According to DFT (LDA), Ti3ZnN (space group P6_3/mmc, #194) has a volume of 13.0 Å³ per atom. At the PET-OMat-S (machine-learned potential) level, TiNb2Al9 (space group Fmmm) shows a volume of 16.0 Å³ per atom. At the DFT (r2SCAN) level, BaTiMnAs2O (space group Pmmm, #47) shows a volume of 19.8 Å³ per atom. According to EAM (force field), MoPt (space group Pmma) has a volume of 16.0 Å³ per atom. At the PET-OMat-S (machine-learned potential) level, BeTe (space group P4_2/mnm, #136) shows a volume of 23.9 Å³ per atom. At the GFN1-xTB (tight binding) level, zinc-blende InN shows a volume of 17.4 Å³ per atom. Experiment gives InN (P63mc) a volume of 15.39 Å³/atom (diffraction). According to MS-B86bl, BaSrO2 (space group P4/mmm, #123) has a volume of 19.9 Å³ per atom. At the HISS level, α′-Ag3In shows a volume of 18.6 Å³ per atom. As measured, it has a volume of 17.79 Å³/atom (diffraction). At the rVV10 level, N (space group C2/c, #15) (at p = 2 GPa) shows a volume of 15.8 Å³ per atom. According to DFT-PBEsol, KRbAl2Si2 (space group P4mm, #99) has a volume of 25.5 Å³ per atom. According to BEEF-vdW, NiS (space group R-3m, #166) has a volume of 17.3 Å³ per atom. Experimentally, NiS (R3m) has a volume of 14.02 Å³/atom (diffraction). At the DFT (r2SCAN) level, MgV2O6 (space group C2/m, #12) (-2.4% biaxial strain parallel to (010)) shows a volume of 12.5 Å³ per atom. When unstrained MgV2O6 (C2/m) is measured, the volume is 11.28 Å³/atom (diffraction).